HfV4C3 (P6_3/mmc, no. 194) / BLYP / N(E) within ~0.4 eV of EF: 0.728 states/eV per atom
Ru5Si3 (Pbam), +1.2% uniaxial strain along [001] / LDA / N(E) within ~0.4 eV of EF: 0.713 states/eV per atom / total energy per atom referenced to zero strain: 1.909 meV per atom / stress along the uniaxial loading direction (positive for tension): 3.892 GPa
WS2 (P2_1/c, no. 14) / LDA / N(E) within ~0.4 eV of EF: 0.262 states/eV per atom
ZrV5CN5 (P3m1) / PBEsol / N(E) within ~0.4 eV of EF: 0.459 states/eV per atom
Ti2GeSi3 (C222) / r2SCAN (remark: doubtful: the average over energy may be far from the value at the Fermi level itself, and can even change the other way) / N(E) within ~0.4 eV of EF: 0.333 states/eV per atom
PtIrSi2 (Pm) / PBEsol / N(E) within ~0.4 eV of EF: 0.166 states/eV per atom
ordered Ta0.5Nb0.5O2 (P2_1/c, no. 14), uniaxial strain ε = -1.5% along [100] / r2SCAN / N(E) within ~0.4 eV of EF: 0.394 states/eV per atom / total energy per atom referenced to zero strain: 1.630 meV per atom / stress along the uniaxial loading direction (positive for tension): -2.770 GPa
YTaAg2Cu8 (R3m, no. 160), biaxially strained by +1% in the (0001) plane / PBE / N(E) within ~0.4 eV of EF: 0.459 states/eV per atom / total energy per atom referenced to zero strain: 2.032 meV per atom / direction-averaged in-plane stress σip (positive for tension): 2.287 GPa
Zr5Ge3 (P6_3/mcm, no. 193) / PBE / N(E) within ~0.4 eV of EF: 0.503 states/eV per atom
CoSi (Pnma, no. 62) / PBEsol / N(E) within ~0.4 eV of EF: 0.543 states/eV per atom / spin polarization around the Fermi energy: -10.85 % / highest spin moment of any atom: 0.223 Bohr magnetons
BiSc6InN8 (C2/m) / PBEsol / N(E) within ~0.4 eV of EF: 0.092 states/eV per atom
TiRuIr2O8 (Cmm2, no. 35) / PW91 / N(E) within ~0.4 eV of EF: 0.493 states/eV per atom
Ta5Ti2C6Si (R3m, no. 160) / optB88-vdW / N(E) within ~0.4 eV of EF: 0.415 states/eV per atom
MoReS2Te2 (Imm2), +2.4% biaxial strain in the (001) plane / PBEsol (remark: doubtful: the average over energy may be far from the value at the Fermi level itself, and can even change the other way) / N(E) within ~0.4 eV of EF: 0.419 states/eV per atom
L10 CoPt (P4/mmm), spins ferromagnetic / r2SCAN / N(E) within ~0.4 eV of EF: 0.862 states/eV per atom / spin polarization around the Fermi energy: -64.91 % / highest spin moment of any atom: 2.160 Bohr magnetons [observed: CoPt (P4/mmm): ordered moment = 1.7 μB (for Co, on a powder)]
TaW2MoS8 (P-6m2, no. 187) / PBE+D3(BJ) (remark: doubtful) / N(E) within ~0.4 eV of EF: 0.173 states/eV per atom
ordered PtGe0.25Si0.75 (Cmc2_1, no. 36) / r2SCAN / N(E) within ~0.4 eV of EF: 0.238 states/eV per atom
IrRh (P4/mmm, no. 123) / r2SCAN / N(E) within ~0.4 eV of EF: 1.124 states/eV per atom
ordered CuS0.5Se0.5 (P-6m2, no. 187), P = 6 GPa / PBE / N(E) within ~0.4 eV of EF: 0.324 states/eV per atom
Hf3W3C5 (Cm, no. 8) / SCAN / N(E) within ~0.4 eV of EF: 0.343 states/eV per atom
Mo3Sb7 (Im-3m, no. 229) / WC (remark: doubtful) / N(E) within ~0.4 eV of EF: 0.717 states/eV per atom
V2NbMoO8 (Cmmm, no. 65), uniaxial strain ε = -0.8% along [001] / PBEsol / N(E) within ~0.4 eV of EF: 0.497 states/eV per atom / spin polarization around the Fermi energy: 37.01 % / highest spin moment of any atom: 1.242 Bohr magnetons / total energy per atom referenced to zero strain: 0.685 meV per atom / stress along the uniaxial loading direction (positive for tension): -2.075 GPa
MoGeSi (P2_1/m, no. 11), uniaxial strain ε = +3% along [100] / PBE / N(E) within ~0.4 eV of EF: 0.155 states/eV per atom / total energy per atom referenced to zero strain: 10.64 meV per atom / stress along the uniaxial loading direction (positive for tension): 7.366 GPa
MoWO5 (Cmmm, no. 65) / LAK / N(E) within ~0.4 eV of EF: 0.355 states/eV per atom
NbBi2O6 (Pbca, no. 61), P = 5 GPa / PBEsol / N(E) within ~0.4 eV of EF: 0.382 states/eV per atom
AuAlTe2 (I4/mcm, no. 140) / LDA / N(E) within ~0.4 eV of EF: 0.453 states/eV per atom
bcc In / PBEsol / N(E) within ~0.4 eV of EF: 0.455 states/eV per atom
ZrSiCSn (P3m1, no. 156), lattice parameters set to GeSiCSn values / rev-vdW-DF2 / N(E) within ~0.4 eV of EF: 0.572 states/eV per atom
Ti2TaNi2Al11 (P4mm, no. 99), biaxially strained by +3% in the (100) plane / PBEsol / N(E) within ~0.4 eV of EF: 0.428 states/eV per atom
Pt7PdGeSi7 (Pm, no. 6), biaxially strained by +3% in the (001) plane / r2SCAN / N(E) within ~0.4 eV of EF: 0.245 states/eV per atom / total energy per atom referenced to zero strain: 20.93 meV per atom / direction-averaged in-plane stress σip (positive for tension): 6.845 GPa
I, sheet / PBEsol / N(E) within ~0.4 eV of EF: 0.561 states/eV per atom
CoNi4Si10 (R-3m, no. 166), biaxially strained by +2.4% in the (0001) plane / BLYP / N(E) within ~0.4 eV of EF: 0.240 states/eV per atom